Measurements on undoped SrTe (Fm-3m) find a smallest direct gap of 3.6 eV (optical spectroscopy). According to HSE06@PBE, mercury incorporated on the strontium sublattice (Hg(Sr)) in rock-salt SrTe (sublattice concentration 1/16) (remark: doubtful) has a calculated widest band gap in the vicinity of the Fermi level of 1.252 eV.
At the HSE06 hybrid DFT level, the (110) diamond cubic Si surface (Fd3̄m, cubic) (d_slab = 13.6 Å, hydrogen termination) shows an E_vac − E_CBM of 3.5 eV.
According to DFT (PBEsol), the (001) monoclinic O6 Si2 Sn1 surface (C2/c, monoclinic) (film thickness 10.2 Å) (remark: doubtful: it includes the strain energy of another functional's geometry) has a surface formation energy of 1.7 J/m^2.
According to DFT-LDA, aluminum incorporated on the zinc sublattice (Al(Zn)) in LiNbO3-type ZnTiO₃ (R3c, rhombohedral) (25% Al-doped) has a net spin magnetization integrated over the cell of 1 μB and a maximum site-projected spin moment of 0.327 μB.
At the DFT (PBEsol) level, the (112̄0) rhombohedral Al1 Cu2 Ni1 surface (R3̄m, rhombohedral) (film thickness 3.9 Å) shows an average distance from each atom to its closest neighbor of 2.431 Å, a film thickness t from the outermost nuclear positions of 3.009 Å and a smallest interatomic separation of 2.205 Å.
At the PET-OMAD-S+D3(BJ) (machine-learned potential) level, orthorhombic Al1 As2 In3 P2 (Fmm2, orthorhombic) shows a mixing energy relative to In₂PAs and Al₂PAs in the P4̄m2 structure of 1.342 meV per atom.
At the DFT (PBE) level, the (010) orthorhombic O5 Ta2 surface (Cmmm, orthorhombic) (film thickness 6.6 Å) shows a valence band maximum below the vacuum level of 5.6 eV.
At the DFT (PBE) level, hexagonal C1 Sn1 (P6₃mc, hexagonal) shows a lattice parameter a of 3.595 Å and a c of 17.62 Å.